Calculated properties

Ru4GeSi3 [R3] (-1.5% biaxial strain in the (0001) plane) was studied in PET-OMat-S (machine-learned potential), where its volume equals 13 Å³/atom.
Within LDA, AgInAsCl [No. 24] is found to have a volume of 26 Å³/atom.
Within RPBE, NiCoIn [No. 194] (remark: doubtful) is found to have a volume of 15 Å³/atom.
Within SCAN, AlNbO4 [P-4m2] is found to have a volume of 10 Å³/atom.
Within GGA-PBEsol, YScO3 [No. 148] is found to have a volume of 13 Å³/atom.
bcc Nb was studied in r²SCAN, where its volume equals 18 Å³/atom. Measurements on it find a volume of 18.56 Å³/atom (diffraction).
AlB2-type HfB2 [P6/mmm] (+1.5% uniaxial strain along [0001]) was studied in PET-OMat-S (machine-learned potential), where its volume equals 10 Å³/atom. As measured, unstrained HfB2 (P6/mmm) has a volume of 9.90 Å³/atom (diffraction).
SbNbS4 [No. 8] was studied in PBE+D3(BJ), where its volume equals 21 Å³/atom.
Within GGA-PBEsol, LaYAl2O6 [I-42m] is found to have a volume of 10 Å³/atom.
Within GGA-PBE, InScO3 [No. 161] is found to have a volume of 13 Å³/atom.
AuCu3Sn4 [No. 10] was studied in GGA-PBEsol, where its volume equals 19 Å³/atom.
Ag [Fm-3m] was studied in GFN1-xTB (tight binding), where its volume equals 19 Å³/atom. In the lab, it shows a volume of 17.06 Å³/atom (diffraction).